## ordered ScCu2Ga1.5Al0.5 [P-4m2, #115]
DFT (r2SCAN) results
ρ × λ (worst axis): 12.2 ×10⁻¹⁶ Ω m²

## Na4MoO5 [P-1, #2]
DFT (r2SCAN) results
average volume per atom: 12 Å³ per atom
experiment: volume 12.72 Å³/atom (diffraction)

## Ti2MoFe [Pmma, #51]
DFT (r2SCAN) results
NN Ti–Fe separation: 2.57 Å
NN Ti–Mo separation: 2.65 Å

## Sc3Cu2 [P4/mbm, #127]
DFT (r2SCAN) results
intraband plasma frequency: 2.53 eV
Fermi velocity v_F (rms): 2.27 ×10⁵ m/s
resistivity–mean free path product (ρλ): 19.3 ×10⁻¹⁶ Ω m²
lowest free-carrier plasma energy: 2.22 eV
Drude plasma energy (maximum over directions): 3.05 eV
ρλ along the most favorable axis: 14.5 ×10⁻¹⁶ Ω m²

## Co2CuSi2 [P4/mbm, #127]
DFT (r2SCAN) results
magnetization M: 0.0 μB/atom

## ZrAl2Si [I-4m2, #119]
DFT (r2SCAN) results
ε_2 at 3 eV excluding the intraband (Drude) term: 37
ε_2 at 5 eV excluding the intraband (Drude) term: 13

## Rb2AgNp3S8 [P1], 237Np Mössbauer spectrum
r2SCAN+rVV10 results
average isomer shift relative to NpAl2: -8 mm/s

## La3Cu2In7 [R-3m, #166]
DFT (r2SCAN) results
calculated electronic band gap: 0.0 eV

## 1T-VCl2
r2SCAN+U+rVV10 results
mean net atomic charge of V from Bader analysis: 1.44 e
mean net atomic charge of Cl from Bader analysis: -0.72 e

## V2Ni3Pd [Pmm2, #25]
DFT (r2SCAN) results
intraband plasma frequency: 4.73 eV
Fermi velocity v_F (rms): 3.51 ×10⁵ m/s
resistivity–mean free path product (ρλ): 8.11 ×10⁻¹⁶ Ω m²
lowest free-carrier plasma energy: 2.42 eV
Drude plasma energy (maximum over directions): 6.05 eV
ρλ along the most favorable axis: 5.14 ×10⁻¹⁶ Ω m²

## TiOF2 [C2221, #20]
r2SCAN+rVV10 results
m_h* along c: 4.0 m_e
effective hole mass parallel to a: 17 m_e
hole effective mass along the b axis: 21 m_e

## Mg16GaAl12 [I-43m, #217]
DFT (r2SCAN) results
ε_2 at 0.5 eV excluding the intraband (Drude) term: 161
ε_2 at 0.75 eV excluding the intraband (Drude) term: 97
ε_2 at 1 eV excluding the intraband (Drude) term: 104
ε_2 at 1.25 eV excluding the intraband (Drude) term: 87
ε_2 at 1.5 eV excluding the intraband (Drude) term: 57
ε_2 at 2 eV excluding the intraband (Drude) term: 25

## Au2Ga2Bi [I4/mmm]
DFT (r2SCAN) results
ρ × λ (worst axis): 14.1 ×10⁻¹⁶ Ω m²

## Mg5Pt [Pmma, #51]
DFT (r2SCAN) results
400–700 nm absorption cross section per volume of a sphere in water in the small-particle limit: 14 μm²/μm³
700–1350 nm absorption cross section per volume of a sphere in water in the small-particle limit: 1.9 μm²/μm³

## Mg4Pd3 [R-3, #148]
DFT (r2SCAN) results
ε_2 at 0.5 eV excluding the intraband (Drude) term: 132
ε_2 at 0.75 eV excluding the intraband (Drude) term: 35
ε_2 at 1 eV excluding the intraband (Drude) term: 14
ε_2 at 1.25 eV excluding the intraband (Drude) term: 7.3
ε_2 at 1.5 eV excluding the intraband (Drude) term: 4.5
ε_2 at 2 eV excluding the intraband (Drude) term: 4.4

## Sr3EuN2I2 [P3m1, #156]
r2SCAN+rVV10 results
saturation magnetic polarisation J_s: 0.39 T

## La2RhGe [Amm2, #38]
DFT (r2SCAN) results
stiffness matrix element C44: 22.4 GPa
stiffness matrix element C55: 24.0 GPa
stiffness matrix element C66: 17.2 GPa

## Pd5Au6Zn [Immm]
DFT (r2SCAN) results
ε_2 at 0.5 eV excluding the intraband (Drude) term: 49
ε_2 at 0.75 eV excluding the intraband (Drude) term: 22
ε_2 at 1 eV excluding the intraband (Drude) term: 23
ε_2 at 1.25 eV excluding the intraband (Drude) term: 22
ε_2 at 1.5 eV excluding the intraband (Drude) term: 20
ε_2 at 2 eV excluding the intraband (Drude) term: 16

## LaRuGeO [P4/nmm]
r2SCAN+rVV10 results
ρ × λ (worst axis): 585 ×10⁻¹⁶ Ω m²

## Bi2CdO2Se2 [P42/nmc, #137]
DFT (r2SCAN) results
r2SCAN gap without SOC: 1.37 eV

## perovskite InCrO3
r2SCAN+U results
largest on-site spin moment (sphere-integrated): 2.41 μB
mean spin splitting ⟨ΔE_s⟩ of the filled bands (topmost 1 eV): 0.017 eV
splitting between spin-up and spin-down bands averaged over the bottom 1 eV of empty states: 0.015 eV
ΔE (lowest non-altermagnetic order minus lowest altermagnetic order): 3.1 meV per magnetic atom
experiment: ordered moment 2.5 μB (for Cr, at 1.5 K, by neutron diffraction, on a polycrystal)

## ZnAlBS4 [I-4, #82]
DFT (r2SCAN) results
n-type DOS effective mass: 0.52 m_e
CB effective density of states at 300 K: 9.4e+18 per cm³
energy separation to the next conduction band: 0.30 eV
hole eff. mass: 1.5 m_e
valence-band density-of-states effective mass: 3.8 m_e
effective density of states at the valence band edge at 300 K: 1.9e+20 per cm³

## Hf4Nb2C3S3 [C2/c, #15]
DFT (r2SCAN) results
density of states at the Fermi energy: 0.35 per eV per atom

## HfRh6Ge4 [P-6m2, #187]
DFT (r2SCAN) results
enthalpy of formation: -0.6 eV atom⁻¹